Within GGA-PBEsol, monoclinic YNbO4 is found to have a computed band gap of 3.65 eV. In the lab, YNbO4 (C2/c) shows a band gap of 4.55 eV (monoclinic fergusonite, powder, UV-vis diffuse reflectance).

ZrVTi2Si4 (Pmmm) was studied in PET-OMat-S (machine-learned potential), where its energy of formation equals -0.44 eV per atom.

Mg3P2 (P-3m1, No. 164) was studied in PET-OMat-S (machine-learned potential), where its volume equals 19.6 Å³ per atom. In the lab, Mg3P2 (Pn-3m) shows a volume of 20.75 Å³/atom (diffraction).

Within MACE-MPA-0 (machine-learned potential), MnCo4Ni3 (P-4m2, No. 115) is found to have a lowest optical phonon at the zone centre (negative if imaginary) of 138.6 cm⁻¹.

Within DFT-LDA, delta-HfN (remark: doubtful: it includes the strain energy of another functional's geometry) is found to have an energy of formation of -2.17 eV per atom. In the lab, it shows a formation enthalpy of -369.3 kJ/mol (298 K).

Li2NiTiS4 (P2/m, No. 10) was studied in rSCAN, where its net moment equals 0.25 μB per atom.

Within GGA-PBEsol, InSc3O6 (Cm, No. 8) is found to have a density of 4.711 g/cm³, a mean distance to the nearest neighbour of 2.037 Å, a lattice constant a of 11.88 Å, a lattice constant b of 3.170 Å and a mean distance from the Sc site to its first shell of neighbours of 2.091 Å.

A 2D form of NbSeTe (biaxial in-plane strain ε = -2%) was studied in GGA-PBEsol, where its density of states within about 0.2 eV of the Fermi level equals 1.019 states/eV per atom, its energy relative to the unstrained cell equals 8.662 meV/atom and its mean in-plane stress, positive in tension equals -1.810 N/m.

Within optB88-vdW, Nb2SeTe3 (P3m1) is found to have a density of states within about 0.2 eV of the Fermi level of 1.085 states/eV per atom.

Within GGA-PBEsol, W3Ge2Si4 (I4/mmm) (+0.75% biaxial strain in the (001) plane) is found to have a density of states within about 0.2 eV of the Fermi level of 0.140 states/eV per atom, an energy relative to the unstrained cell of 2.272 meV/atom and a mean in-plane stress, positive in tension of 3.618 GPa.

Within r2SCAN meta-GGA, LuYO3 (P3m1) is found to have a volume of 12.9 Å³ per atom.

Within MACE-MPA-0 (machine-learned potential), a 2D form of VSe2 (uniaxially strained by +1.5% along a shortest lattice vector) is found to have an energy relative to the unstrained cell of 1.257 meV/atom and a uniaxial stress, positive in tension of 0.817 N/m.

Within GGA-PBEsol, Ce3SnO8 (C2/m, No. 12) is found to have a mean distance from the Sn site to its 8 nearest neighbours of 2.243 Å.

WMoO6 (Amm2, No. 38) (+3% strain along the [010] axis, no transverse cell relaxation) was studied in GGA-PBE (remark: doubtful), where its hole mass (harmonic mean over directions) equals 1.768 m_e.

Within GGA-PBE, SrCaH4 (Pmn2_1, No. 31) is found to have a computed smallest direct gap of 3.724 eV.

Within MACE-MPA-0 (machine-learned potential), YCoCu (Imma, No. 74) is found to have an energy of formation of -0.15 eV per atom.

TaNbO5 (Pmm2, No. 25) was studied in GGA-PBE, where its computed smallest direct gap equals 2.519 eV.

Within GGA-PBEsol, BaCoOSe (Cmcm, No. 63) ((001) in-plane biaxial strain of +2.4%) is found to have a longest distance from Se to its first shell of neighbours of 2.443 Å and a strain normal to the (001) plane of -0.632 %.

HfNiSi2 (Pmn2_1, No. 31) (+0.75% [100] uniaxial strain) was studied in GGA-PBE, where its longest distance from Ni to its first shell of neighbours equals 2.594 Å and its mean transverse strain equals -0.275 %.

Ge5SiN8 (R-3m) (+1.5% biaxial strain in the (11-20) plane) was studied in PET-MAD-S 1.6+D3(BJ) (machine-learned potential), where its volume equals 9.7 Å³ per atom.

Mg6ZnS7 (I-4m2) was studied in DFT-LDA, where its volume equals 21.4 Å³ per atom.

Within PBE0, zinc-blende SiGe is found to have a computed smallest direct gap of 3.423 eV.

A sheet of FeSe was studied in GGA-PBEsol (remark: doubtful), where its work function equals 4.41 eV.

Within GGA-PBEsol, VMoN2 (P-6m2, No. 187) ((0001) in-plane biaxial strain of +1%) is found to have a strain normal to the (0001) plane of -0.500 %.

InGaN2 (Pmc2_1, No. 26) (-1.5% strain along the [001] axis, no transverse cell relaxation) was studied in GGA-PBE, where its mean distance to the nearest neighbour equals 2.012 Å, its shortest distance from In to its first shell of neighbours equals 2.141 Å and its longest distance from In to its first shell of neighbours equals 2.176 Å.

ZrAs2 (Pnma, No. 62) (strained +2.25% in shear between [100] and [010]) was studied in PET-MAD-S 1.6 (machine-learned potential), where its energy relative to the unstrained cell equals 2.626 meV/atom and its shear stress equals 1.942 GPa.

Within PET-MAD-S 1.6 (machine-learned potential), InGaP2 (R3m, No. 160) (lattice parameters set to InGaAs2 values) is found to have a lowest optical phonon at the zone centre (negative if imaginary) of 73.16 cm⁻¹.

c-BAs (strained +1.12% in shear between [001] and [110]) was studied in GFN1-xTB (tight binding), where its lowest optical phonon at the zone centre (negative if imaginary) equals 698.0 cm⁻¹.

Within PBE+D3(BJ), Al4Te2SeS (Pm, No. 6) is found to have a density of 3.683 g/cm³, a mean distance to the nearest neighbour of 2.460 Å, a lattice constant a of 6.642 Å, a lattice constant b of 3.866 Å, a lattice constant c of 8.694 Å and a β of the conventional cell of 106.8 °.

MoGeSi (I4mm, No. 107) was studied in MACE-MPA-0 (machine-learned potential), where its shear modulus (Hill average) equals 143.7 GPa, its Young's modulus (Hill average) equals 344.1 GPa, its elastic constant C11 equals 381.8 GPa, its elastic constant C12 equals 116.4 GPa, its elastic constant C13 equals 84.61 GPa and its elastic constant C33 equals 372.1 GPa.

Sr2FePtO6 (P4/mmm, No. 123) was studied in LDA (VWN), where its density of states within about 0.2 eV of the Fermi level equals 0.518 states/eV per atom, its spin polarisation near the Fermi level equals -21.23 % and its largest spin moment on one atom equals 2.943 μB.

Within GGA-PBEsol, CdIn2SnO6 (P-6m2, No. 187) is found to have an energy of formation of -1.37 eV per atom.